Computed values

formula	symmetry	system	functional	remark	result	experiment
HfGeSi2O8	P2	-	HSE06@PBE	-	calculated band gap 5.60 eV	-
TiFePtNi intermetallic	Pmmm	-	DFT (LDA)	-	mean density of states in a window of roughly ±0.2 eV centred on EF 0.640 states/eV per atom; average band velocity magnitude at EF 2.939 10⁵ m/s; spin polarisation in the vicinity of the Fermi level -56.71 %; largest atomic spin magnetic moment 1.678 μB	-
K2PdF4 (potassium palladium fluoride)	I4/mmm	under biaxial strain of -3% in the (001) plane, other dimensions fixed	DFT-PBE	-	mean density of states in a window of roughly ±0.2 eV centred on EF 0.254 states/eV per atom; strain energy Es 11.92 meV/atom; mean biaxial stress (tension positive) -3.342 GPa	-
Ti2SSe3	P3m1	same cell size and shape as Mo2SSe3	PBE+D3(BJ)	-	average nearest-neighbor distance 2.477 Å; average of the 6 shortest interatomic distances from the Ti site 2.491 Å	-
Cr2As (chromium arsenide)	P4/nmm	under biaxial strain of -2% in the (001) plane	DFT (LDA)	-	mean density of states in a window of roughly ±0.4 eV centred on EF 0.941 states/eV per atom; largest atomic spin magnetic moment 0.830 μB; strain energy Es 13.35 meV/atom; mean biaxial stress (tension positive) -9.067 GPa	unstrained Cr2As (P4/nmm): ordered moment = 1.34 μB (for Cr, neutron diffraction)
L10 NiFe	P4/mmm	+3% uniaxial strain along [001]	revPBE	-	calculated band gap 0.00 eV	-
high-temperature tetragonal NbPO5	-	under biaxial strain of -3% in the (001) plane	PET-OMat-S (machine-learned potential)	-	frequency of the lowest Γ-point optical mode (negative values denote imaginary frequencies) -111.4 cm^-1	-
Hf4CrN5	I4/m	-1% biaxial strain in the (001) plane	DFT-PBE	-	mean density of states in a window of roughly ±0.2 eV centred on EF 0.366 states/eV per atom; spin polarisation in the vicinity of the Fermi level 17.53 %; largest atomic spin magnetic moment 2.829 μB	-
GaAl4P7N12	P3m1	-	HSE03	-	calculated band gap 0.00 eV	-
Zn2SeTe	Cm	-	MACE-MPA-0 (machine-learned potential)	-	volume per atom 26.7 A^3/atom	-
GaAl3N4 (gallium aluminum nitride)	P-43m	-	DFT-PBE	-	unit-cell parameter a 4.437 Å; crystal density 3.929 g/cm3; average nearest-neighbor distance 1.914 Å; distance from nitrogen to the closest atom in its first coordination shell 1.906 Å; longest N–neighbour distance in the first coordination sphere 1.968 Å	-
Al2GaBN4	Pm	-	DFT-r2SCAN	-	ΔHf -1.11 eV per atom	-
InGaMgO4	R3m	-3% biaxial strain in the (0001) plane	DFT-PBEsol	-	volume per atom 11.3 A^3/atom	-
ScN	P63mc	on the lattice of InN	PET-MAD-S 1.6 (machine-learned potential)	-	bulk modulus B0 99 GPa	ScN (Fm-3m): bulk modulus = 221 GPa (powder, synchrotron XRD in a diamond anvil cell to 53.9 GPa)
Pb2HfZrO6 (lead hafnium zirconium oxide)	P4mm	under biaxial strain of -0.8% in the (110) plane	DFT-PBEsol	-	calculated band gap 2.14 eV	-
rock-salt TiN	-	ε = +1.5% along [111], all other strain components zero	MEAM (force field)	without LO-TO splitting	top zone-centre optical mode 467 cm^-1	-
Ga2InAs2Sb	P3m1	-	PBE+D3(BJ)	doubtful	mean density of states in a window of roughly ±0.2 eV centred on EF 0.021 states/eV per atom	-
WMoSe2Te2	Cm	-1.2% uniaxial strain along [010]	rev-vdW-DF2	doubtful	hole effective mass (harmonic mean over directions) 1.682 mₑ	-
matlockite (PbFCl)	P4/nmm	external pressure of 2 GPa	DFT-r2SCAN	-	m.p. 1066 K	PbFCl (PbFCl type, P4/nmm) at ambient pressure: melting point = 874 K
hexagonal GeSb4Te7	P-3m1	-	HSE06@PBE	doubtful: the step to a band edge, which was taken from another method's bands, may not hold here	calculated Eg^dir 0.273 eV	-
InGaN2 (indium gallium nitride)	P3m1	under biaxial strain of +1% in the (0001) plane	GFN1-xTB (tight binding)	-	frequency of the lowest Γ-point optical mode (negative values denote imaginary frequencies) 78.69 cm^-1	-
goethite (HFeO2)	Pnma	+0.75% biaxial strain in the (001) plane	DFT-PBE	not the ground state	unit-cell parameter a 10.01 Å; b-axis length 3.030 Å; c-axis length 4.622 Å; crystal density 4.211 g/cm3; average nearest-neighbor distance 1.415 Å; distance from oxygen to the closest atom in its first coordination shell 1.005 Å	HFeO2 (Pnma): a = 9.956, b = 3.021, c = 4.608 Å (295 K, on the paper's own axes); unstrained HFeO2 (goethite, Pnma): density = 4.37 g/cm³ (from specific gravity)
Bi2Sb2Se3Te3	R3m	under biaxial strain of -1% in the (0001) plane	PBE+D3(BJ)	-	strain energy Es 1.480 meV/atom; mean biaxial stress (tension positive) -0.795 GPa	-
AlBN2	R3m	-	TPSS	doubtful	hole effective mass (harmonic mean over directions) 0.662 mₑ	-
cubic perovskite AlLaO3	-	strained +1.5% in shear between [110] and [001]	PBE0@PBE	-	calculated Eg^dir 5.942 eV	unstrained AlLaO3 (R-3c): band gap = 5.6 eV (single crystal, optical measurement)
InGaSTe	Pm	+0.8% biaxial strain in the (001) plane	AM05	-	volume per atom 30.0 A^3/atom	-
HfTeSe2	-	2D sheet	DFT-r2SCAN	doubtful	electron work function 5.10 eV	-
GaAl3AsSb3	Cm	-	PET-MAD-S 1.6 (machine-learned potential)	-	bulk modulus B0 54 GPa	-
In2GeSiO7	Cm	-	MACE-MPA-0 (machine-learned potential)	-	Hill-averaged shear modulus GH 51.87 GPa; Hill Young's modulus EH 137.3 GPa; polycrystalline Poisson's ratio ν (Hill average) 0.323; vL (polycrystal) 6.202 km s⁻¹; polycrystalline transverse sound velocity 3.172 km s⁻¹; Debye temperature from elastic constants 450.5 K	-
ZnNaCO3F	P-6m2	external pressure of 2 GPa	DFT-r2SCAN	-	volumetric change -2.157 %	-
La2Zr2O7 (lanthanum zirconium oxide)	Fd-3m	-	DFT-PBEsol	-	calculated Eg^dir 3.896 eV	-
MnCoPtNi intermetallic	Pmmm	under biaxial strain of +1.5% in the (001) plane	DFT-PBEsol	doubtful	strain perpendicular to the (001) plane -1.094 %	-